Computed values

When defect chalcopyrite HgGa2Se4 is calculated with HSEsol, the volume is 25.2 Å³/atom.

We ran r2SCAN0 on trigonal Te and found that its volume is 38.5 Å³/atom. Experimentally, Te (P3121) has a volume of 33.77 Å³/atom (diffraction).